Calculated properties

Compound, Symmetry, Case, Method, Remark, Net magnetic moment [μB/atom], experimental value
AlB2-type CrB2, P6/mmm, -, DFT (PBEsol), -, 0.22, -
Mg3FeO4, Cmmm, -, r2SCAN+rVV10, not the ground state, 0.00, -
Fe2CoB2, P4/mbm, -, r2SCAN meta-GGA, -, 1.25, -
Fe2Sb3, R-3c, ε_biax = +0.75% in the (0001) plane, r2SCAN+rVV10, -, 0.88, -
CeSi (cerium monosilicide), Pnma, -, PBEsol+SOC, -, 0.23, "saturation moment per atom 0.875 μB (orthorhombic FeB-type, single crystal)"
HfVO4, I41md, +1% uniaxial strain along [100], DFT (PBEsol), -, 0.17, -
Co4IrAl5, P4/mmm, -, r2SCAN meta-GGA, doubtful, 0.01, -
Co2GaGe, Fm-3m, -, PBEsol+SOC, -, 0.29, -
NbNi, P4/mmm, at the lattice parameters of NbPd, r2SCAN-L, -, 0.01, -
Y2CoNi4Si3, P-4m2, uniaxially strained by +2% along [100], DFT-LDA, -, 0.18, -
Sn2MnTe4, C2/m, spins 120° spiral, HSE06 hybrid DFT, -, 0.00, -
Sr3NiO4, R-3c, -, HSE06 hybrid DFT, -, 0.25, -
CoPt5, C2/m, at 16 GPa, AM05, -, 0.53, -
Ag2FeCuSb2O8, P-4, -, r2SCAN meta-GGA, -, 0.36, -
Mn2Co3NiAu2N, Fmm2, -1.5% biaxial strain in the (001) plane, DFT (PBEsol), -, 1.09, -
NpCuPO, P4/nmm, "uniaxially strained by +2.4% along [001], zero transverse strain", DFT (PBEsol), -, 0.77, -
CrGeO3, Pmma, antiferromagnetic order between adjacent (100) planes, PBEsol+SOC, -, 0.00, -
VTe2 (vanadium(IV) telluride), R3m, at 1 gigapascals, HSE06+D3(BJ), -, 0.35, -
FeCoAl4O8, F-43m, -, revTPSS, not the ground state, 0.50, -
CuCo5, Cmmm, -, WC, -, 1.33, -
Mn2Pd3Al, P4mm, -, mBEEF, -, 1.42, -
Rb3NiO2, P4_2/mnm, antiferromagnetic order between adjacent (001) planes, HSE06 hybrid DFT, -, 0.00, -
2H-caesium nickel fluoride, -, antiferromagnetic order between adjacent (0001) planes, SCAN0, -, 0.00, "CsNiF3 (phase not stated): saturation moment per atom 0.12 μB (4.2 K, not the form ordering near 2.7 K)"
TaWCo4Al2, P4/mmm, -, OFR2, -, 0.62, -
FePt2Ni, P4/mmm, ε_biax = +1.5% in the (001) plane, WC, -, 1.21, -
HgMnSeTe, P3m1, at the lattice parameters of HgZnSeTe, SOGGA, -, 1.23, -
HfTa2Fe3, P4/mmm, on the lattice of NbTa2Fe3, r2SCAN meta-GGA, -, 0.35, -
CoPt2Pd, P4/mmm, -, PBEsol+SOC, -, 0.67, -
RbKCo4Te4, C2/m, ferromagnetic order, r2SCAN meta-GGA, -, 0.74, -
Rh5Ni2, I4/mmm, at 4 gigapascals, DFT (PBEsol), -, 0.07, -
Pb2FeTaO6 (lead ferrotantalate), Pmm2, uniaxially strained by +2% along [001], mBEEF, not the ground state, 0.50, -
ZnNi5, Cmmm, -, MS-B86bl, -, 0.42, -